r2SCAN predicts that Fe2HfMn4Nb3Si2 (Cm, #8) has an incompressibility of 174 GPa.
r2SCAN gives zircon O4ScV an incompressibility of 165 GPa. Experimentally, it has a bulk modulus of 178 GPa (zircon, 300 K, high-pressure powder XRD).
r2SCAN+rVV10 predicts that Mn2SiW (Fm-3m, #225) has an incompressibility of 306 GPa.
r2SCAN gives Al3W (C2/m, #12) an incompressibility of 156 GPa.
r2SCAN gives full-Heusler Fe2GaTa an incompressibility of 160 GPa.
r2SCAN predicts that HfMgO3 (Pnma, #62) has an incompressibility of 180 GPa.
r2SCAN predicts that AsMgNa (P4/nmm, #129) has an incompressibility of 37 GPa.
r2SCAN predicts that Mn2CoGa (Imm2) has an incompressibility of 115 GPa.
r2SCAN gives Mg2O16PbSnTeZn7 (C2221, #20) an incompressibility of 151 GPa.
r2SCAN predicts that Ge7Mo2Ni16Ta4 (I4/mmm, #139) has an incompressibility of 209 GPa.
r2SCAN gives AlGdO4Sr (Cmcm, #63) an incompressibility of 163 GPa.
r2SCAN+rVV10 gives SrCd2As2 (Pnma) an incompressibility of 51 GPa.